DFT results

| Formula | Symmetry | Case | observed | Theory | Remark | Result |
|---|---|---|---|---|---|---|
| Bi4Sb3Te | Pm | - | - | r²SCAN+rVV10, for the best-conducting or the mean polarisation | - | first plasmon energy E_p (best-conducting or mean polarisation) 14.88 eV |
| OsAsP | P2/m | - | - | G0W0 with spin-orbit coupling | - | calculated band gap 1.02 eV |
| ordered Mg0.125Hg0.875O | P3m1 | - | - | hybrid DFT (HSE06) | - | calculated band gap 0.00 eV |
| Li7TaO6 | R3 | - | - | r²SCANh, of the electrons alone, at long wavelengths | - | double refraction 0.036; index of refraction (n) 1.772 |
| HfMgLi2S4 | I-4m2 | - | - | r²SCAN+rVV10 | - | mass per unit volume 4.14 g/cm^3; energy above the convex hull of competing phases 50 meV atom⁻¹; atomisation energy per atom 4.70 eV per atom |
| Cu2ZrIn | Fm-3m | - | - | DFT (r2SCAN) | - | mass per unit volume 8.49 g/cm^3; energy above the convex hull of competing phases -27 meV atom⁻¹; atomisation energy per atom 4.25 eV per atom; DOS at E_F 0.32 per eV per atom |
| GaTi3O | Pm-3m | - | GaTi3O (Cmcm): band gap = 0 eV (metallic, no gap) | DFT (PBEsol) | - | calculated band gap 0.00 eV |
| Ho3N2Se | P63/mmc | - | - | DFT (r2SCAN) | - | bulk resistivity at room temperature 25.1 μΩ·cm |
| Sc5Rh4Si6 | Immm | - | - | r²SCAN+rVV10, from the optical spectrum | - | conduction-electron plasma energy 2.66 eV |
| CaAu2S2 | I41/amd | - | - | hybrid DFT (HSE06) | with a line 78% as strong at 116 cm⁻¹ | HSE06 Raman shift of the most intense line 355 cm⁻¹ |
| PdCs2Cl6 | Fm-3m | - | - | hybrid DFT (HSE06) | - | calculated minimum vertical gap between the valence and conduction bands 2.50 eV |
| Ta2Cr2O11 | P21/m | - | - | r²SCAN+U | - | formation energy -2.34 eV per atom |
| Heusler Zn2AuAg | - | - | - | DFT (r2SCAN) | - | formation energy -0.16 eV per atom |
| (011) TlICl4 surface | Fddd | - | - | DFT (r2SCAN) | - | ionization energy 6.97 eV |
| Ti3Zn2O | P4132 | - | - | r²SCAN, Reuss's bound at 300 K | - | r2SCAN Reuss-averaged bulk modulus at 300 K 146.9 GPa |
| MgBa4 | C2/m | - | - | r²SCAN, intrinsic part, bands filled at 300 K | without its moments | σ_SH (r2SCAN) 308 ħ/e S/cm; unconventional spin Hall conductivity (r²SCAN, spin polarisation along the spin flow) 155 ħ/e S/cm |
| CoLi2O2 | P-3m1 | - | - | r²SCAN+U | - | G 64 GPa; E-modulus 164 GPa |
| Ni3InSnSe2 | R-3m | - | - | DFT (PBEsol) | - | V/N 16.6 Å3/atom |
| (10-10) Ga9Ni2K surface | P6/mmm | no spin | - | DFT (r2SCAN) | - | E_surf 0.75 J m⁻² |
| InZn2AgS4 | Pmn21 | temperature: 900, bands: hse06, carriers: holes, doping: 19 | - | strained cells' stresses (r²SCAN) | - | longitudinal (P-wave) modulus fed into AMSET 100 GPa |
| Ni4As3Se5 | R3 | - | - | r²SCAN+rVV10 | - | formation energy -0.32 eV per atom |
| MgScCrS4 | Imma | - | - | hybrid DFT (HSE06) | - | calculated band gap 2.52 eV |
| perrierite-type Ti5Sr4Si4O22 | C2/m | - | - | r²SCAN, on the structure from r²SCAN | - | ion-clamped dielectric constant from the r2SCAN meta-GGA 3.99 |
| ZrFeSbO6 | P312 | - | - | hybrid DFT (HSE06) | - | calculated band gap 3.57 eV |